With SevenNet-l3i5 (machine-learned potential), we obtain for F2 S2 Sr2 Zn1 (P-4m2) a volume of 19.6 Å³/atom.
Calculations on Au2 Se3 Si1 (Cmc21) (using the Au2SiS3 cell parameters) with rVV10 yield a calculated band gap of 0.57 eV.
Calculations on Cu1 In1 (P6/mmm) with r2SCAN meta-GGA yield a density of states within about 0.2 eV of the Fermi level of 0.316 states/eV per atom, a Drude plasma energy (mean over directions) of 6.510 eV, a Drude plasma energy (in the basal plane) of 6.210 eV, a Drude plasma energy (along c) of 7.070 eV, a resistivity times mean free path, ρλ (mean over directions) of 11.87 10⁻¹⁶ Ω m² and a resistivity times mean free path, ρλ (in the basal plane) of 12.67 10⁻¹⁶ Ω m².
With DFT (PBEsol), we obtain for In2Te5 (diindium pentatelluride) (I4/m) a hole mass (harmonic mean over directions) of 0.286 m_e, a shear modulus (Hill average) of 15.26 GPa, a Young's modulus (Hill average) of 36.37 GPa, an elastic constant C11 of 42.33 GPa, an elastic constant C12 of 3.49 GPa and an elastic constant C13 of 8.44 GPa.
With HSE06 hybrid DFT, we obtain for AgGaTe2 (silver gallium telluride) (P-4m2) a calculated band gap of 0.52 eV. Experimentally, AgGaTe2 (I-42d) has a band gap of 1.15 eV.
Calculations on Cd1 Se1 Te4 Zn4 (R3m) with DFT (PBEsol) (remark: without LO-TO splitting) yield a top optical phonon of 218 cm-1.
Calculations on Lu1 N1 Ni1 Si1 (P4/nmm) with HSE06 hybrid DFT (remark: doubtful: it includes the strain energy of another functional's geometry) yield an energy of formation of -1.16 eV/atom.
Calculations on B1 Hf2 Ni2 Rh3 Ti1 (Amm2) with DFT (PBEsol) yield a longitudinal speed of sound in a polycrystal of 5.587 km/s, a transverse speed of sound in a polycrystal of 3.016 km/s and an elastic Debye temperature of 421.6 K.
With DFT-LDA, we obtain for GeSb2Se4 (R-3m) (remark: without LO-TO splitting) a top optical phonon of 210 cm-1.
With r2SCAN+D3(BJ), we obtain for Li1 Mg1 P1 (R-3m) an energy of formation of -0.91 eV/atom.
Calculations on Al2 Hf1 N1 (Immm) with PET-OMat-S (machine-learned potential) (remark: without LO-TO splitting) yield a top optical phonon of 438 cm-1.
Calculations on Se2 Sn1 Te2 Zn2 (P2) (at 2 GPa) with HISS (remark: doubtful: the k-points may have missed a band edge, or a crossing of bands) yield a calculated band gap of 0.92 eV.